Calculated properties

Calculations on HgS (space group P63/mmc) with r²SCAN+D4 (remark: doubtful: it includes the strain energy of another functional's geometry) yield an E_f of -0.02 eV/atom. Measurements on HgS (α (cinnabar), P3121) find a formation enthalpy of -58.2 kJ/mol, or -0.302 eV/atom (298 K).

Calculations on Ba2ZrSnO6 (space group P4/mmm) ((001) plane strained biaxially by -1.2%) with r2SCAN meta-GGA yield an electron effective mass m* of 0.32 m_e.

Calculations on CdMnS2 (space group Cm) with DFT (PBEsol) yield a volume per atom of 22.8 Å³ per atom.

With DFT-LDA, we obtain for AgAlSeS (space group I212121) an E_f of -0.73 eV/atom.

Calculations on Nb2O5 (space group Pbam) with DFT (PBE) yield a largest Nb–ligand distance in the first coordination shell of 2.106 angstrom.

Calculations on Zr2TiO6 (space group I4/mmm) with DFT (PBEsol) yield an E_f of -3.27 eV/atom.

With GW (G0W0@PBE), we obtain for cubic BaSnO3 (space group Pm-3m) a theoretical E_gap of 2.05 eV. In experiments on it, the band gap is 3.0 eV.

Calculations on klockmannite CuSe (space group P63/mmc) (+1% [0001] uniaxial strain) with PET-OMAD-S (machine-learned potential) yield a volume per atom of 19.5 Å³ per atom. Experiment gives unstrained CuSe (P63/mmc) a volume of 19.31 Å³/atom (diffraction).